Simulation summary

At the GGA-PBE level, In3Al [P-6m2] shows a lattice constant a of 3.283 Å, a lattice constant c of 10.64 Å, a density of 6.211 g/cm³ and a mean distance to the nearest neighbour of 3.138 Å.

At the DFT-LDA level, Co3Ni2Pd2 [R3m] ((0001) plane strained biaxially by +1.6%) shows a magnetic moment of 1.01 μB per atom.

According to SevenNet-0 (machine-learned potential), NbO4Sc [P-4m2] has a volume of 10.7 Å³ per atom.

According to GGA-PBE, BInN2 [P-4m2] has an elastic constant C33 of 405.6 GPa, an elastic constant C44 of 112.3 GPa, a Poisson's ratio (Hill average) of 0.272, a longitudinal speed of sound in a polycrystal of 7.464 km/s, a transverse speed of sound in a polycrystal of 4.175 km/s and an elastic Debye temperature of 639.1 K.

At the GGA-PBEsol level, rock-salt CdS [Fm-3m] shows a density of 6.064 g/cm³, a mean distance to the nearest neighbour of 2.704 Å, a lattice constant a of 5.409 Å and a mean distance from the Cd site to its 6 nearest neighbours of 2.704 Å. Measurements on it find a = 5.464 Å (powder). Measurements on CdS (P63mc) find a density of 4.87 g/cm³.

According to GGA-PBEsol, ZrSiC2 [P63mc] (-3% biaxial strain in the (10-10) plane, other dimensions held) (remark: doubtful: the k-points may have missed a band edge, or a crossing of bands) has an electron effective mass of 0.20 electron masses.

According to GGA-PBEsol, tetragonal O2Zr (uniaxial strain ε = -1% along [001]) has a volume of 11.0 Å³ per atom. As measured, unstrained O2Zr (P42/nmc) has a volume of 11.13 Å³/atom (diffraction).

According to GGA-PBEsol, NiAs-type BiNi [P63/mmc] has a lattice constant a of 4.105 Å, a lattice constant c of 5.169 Å, a density of 11.78 g/cm³, a mean distance to the nearest neighbour of 2.642 Å, a shortest distance from Ni to its first shell of neighbours of 2.585 Å and a longest distance from Ni to its first shell of neighbours of 2.700 Å. Measurements on it find a = 4.07, c = 5.33 Å (anti-NiAs type, 298 K).

At the AM05 level, CsCl-type LiAu [Pm-3m] (+3% biaxial strain in the (111) plane) shows a computed band gap of 0.00 eV.

At the DFT-LDA level, LaYSc2O6 [Cm] shows an electron effective mass of 1.34 electron masses.

At the SevenNet-l3i5 (machine-learned potential) level, AsTe [Fm-3m] ((001) plane strained biaxially by +0.5%) shows an energy relative to the unstrained cell of 0.665 meV/atom and a mean in-plane stress, positive in tension of 0.815 GPa.

According to GGA-PBE, AlP [R-3m] has a volume of 15.3 Å³ per atom.

At the GGA-PBEsol level, Cd10SSe9 [Cm] shows a formation energy of -0.57 eV per atom.

According to RPBE, GaInO3 [R32] ((0001) plane strained biaxially by +2.4%) has an electron effective mass of 0.12 electron masses.

According to r2SCAN+rVV10, Ta6GaPb [Pm-3] has a density of states within about 0.2 eV of the Fermi level of 1.280 states/eV per atom.

At the GGA-PBEsol level, B3O6Y [Ibam] ((100) plane strained biaxially by -1.2%) shows a volume of 9.6 Å³ per atom.